Calculated properties

FrK2O4Ta (space group I-42m); PET-MAD-S 1.6 (machine-learned potential); K0: 37 GPa
IrSSi (space group P2_1/c); r²SCAN (remark: doubtful); electron effective mass m*: 1.12 m0
Sr2PtSe (space group P4/mmm); GGA-PBEsol (remark: doubtful); directional harmonic mean hole mass ⟨1/mh*⟩⁻¹: 0.297 m0
Pb3O4 (lead tetroxide) (space group P2_1/c); rVV10; d_avg (Pb site to first-shell neighbours): 2.242 angstrom
NbTiGe (space group I4/mmm); PBEsol+DMFT; highest long-lived on-site d-electron moment in the paramagnetic (PM) phase: 0.224 μB; largest equal-time local magnetic moment of any d shell: 1.740 μB; quasiparticle mass enhancement 1/Z: 1.244
Si3C (space group P3m1); GGA-PBEsol; e-ph resistivity at 300 K (I ∥ ab): 44.56 μΩ cm; phonon-induced electrical resistivity in the c direction at 300 K: 137.5 μΩ cm; dimensionless electron–phonon coupling λel-ph: 0.530; conduction-electron mean free path at 300 K: 4.686 nm
Hf3S6Se4Zr2 (space group P3m1), under 1 GPa pressure; rVV10; volume per atom: 23.4 Å³ per atom
CdI6Pb2 (space group P-31m), under 1.5 GPa pressure; PBEsol+D3; volume per atom: 35.5 Å³ per atom
CGa3GeN3 (space group Pm), under 1.5 GPa pressure; r2SCAN+D3(BJ)-ATM; static dielectric constant ε0: 10.1
CdAsS2Br (space group C2/m); r2SCAN+rVV10+SOC; volume per atom: 23.3 Å³ per atom
ScRh3B2 (space group P6/mmm), +3% shear strain between [0001] and [1-100]; GGA-PBEsol (remark: without LO-TO splitting); highest Γ-point phonon frequency: 665 1/cm
Ac3LuO6 (space group Cm); r²SCAN; vt (polycrystal): 2.005 km s⁻¹; θD from elastic constants: 257.5 K
Ni4SnZr (space group F-43m), constrained to the ZrNi4Zn lattice; r²SCAN; dimensionless electron–phonon coupling λel-ph: 0.375; conduction-electron mean free path at 300 K: 6.199 nm
Au2KPSe4 (space group I222); GGA-PBEsol; electron effective mass m*: 0.65 m0
TaP2 (tantalum diphosphide) (space group P-1); GGA-PBEsol; G_Hill: 120.2 GPa; VRH-averaged elastic modulus E: 294.0 GPa; highest phonon frequency at q = 0 for the cell used in the calculation: 452.3 1/cm; Voigt-Reuss-Hill Poisson ratio ν_VRH: 0.223; longitudinal wave velocity of the polycrystalline aggregate: 6.250 km s⁻¹; vt (polycrystal): 3.732 km s⁻¹
CN2Nb3Ta3 (space group P3m1); HSE06; calculated E_gap: 0.00 eV
In2GaBSb2P2 (space group Pmm2); optB88-vdW; density of states within about 0.4 eV of the Fermi energy: 0.143 states/eV per atom
AgH (space group P63/mmc); LDA; density of states within about 0.2 eV of the Fermi energy: 0.148 states/eV per atom
AlCu4Zn (space group C2/m), +0.75% biaxial strain parallel to (100); HSE06; density of states within about 0.2 eV of the Fermi energy: 0.217 states/eV per atom; strain energy per atom: 1.033 meV/atom; average in-plane stress (tensile positive): 1.675 GPa
AgCl5Li4 (space group R3m), uniaxial strain ε = -1% along [1-100]; r²SCAN; lattice constant a: 3.878 angstrom; length of lattice vector c: 49.15 angstrom; mass per unit volume: 2.416 g/cm^3; avg. NN distance rNN: 2.374 angstrom; shortest center-to-vertex distance in the Cl coordination polyhedron: 2.353 angstrom; longest Cl–X distance (X = first-shell neighbor): 2.598 angstrom
InO2Ti4Zn (space group P-6m2), +2.4% biaxial strain parallel to (10-10); GGA-PBEsol; density of states within about 0.2 eV of the Fermi energy: 0.666 states/eV per atom; strain energy per atom: 12.01 meV/atom; average in-plane stress (tensile positive): 5.972 GPa
lonsdaleite germanium, initial structure: lonsdaleite; GGA-PBEsol (remark: without LO-TO splitting); highest Γ-point phonon frequency: 285 1/cm [measured: highest zone-centre phonon 299 cm⁻¹ (4-layer polytype, powder, Raman)]
CsNaZn2P2 (space group P-3m1); PET-OMat-S (machine-learned potential); K0: 39 GPa
orthorhombic perovskite yttrium indate; LDA; volume per atom: 12.5 Å³ per atom [measured: YInO3 (P63cm): volume 13.86 Å³/atom (diffraction)]
Cd3HgS2Se2 (space group R3m); r2SCAN+D3(BJ)-ATM; electron effective mass m*: 0.07 m0
AgAlSe2 (silver aluminum diselenide) (space group P3m1); MACE-MPA-0 (machine-learned potential); volume per atom: 22.0 Å³ per atom [measured: AgAlSe2 (I-42d): volume 23.83 Å³/atom (diffraction)]
C2Ti2W (space group R3m); r2SCAN+SOC; density of states within about 0.2 eV of the Fermi energy: 0.221 states/eV per atom
LaSiZn (space group P-6m2), +3% (0001) biaxial strain, out-of-plane dimension fixed; r²SCAN; density of states within about 0.2 eV of the Fermi energy: 0.620 states/eV per atom; avg. Fermi velocity vF: 3.663 10⁵ m/s; strain energy per atom: 25.81 meV/atom; average in-plane stress (tensile positive): 5.701 GPa
AgCu2FrSeTe (space group C2/m), 2/2 SL; HSE06; calculated E_gap: 2.39 eV
Mo5Ta (space group Cmmm), +1% biaxial strain parallel to (001); r²SCAN; density of states within about 0.2 eV of the Fermi energy: 0.482 states/eV per atom; strain energy per atom: 4.406 meV/atom; average in-plane stress (tensile positive): 4.149 GPa
Nb (columbium) (space group Fd-3m); HSE06; volume per atom: 18.5 Å³ per atom [measured: Nb (Im-3m): volume 18.07 Å³/atom (diffraction)]
β-Nb2C (space group P-31m); SOGGA11; heat of formation: -0.72 eV atom⁻¹ [measured: Nb2C (α, orthorhombic): formation enthalpy -0.6616 eV/atom]